AuCd (P63/mmc); DFT (r2SCAN); volume: 22 A^3/atom; vs lab value: AuCd (Pm-3m): volume = 18.30 Å³/atom (diffraction)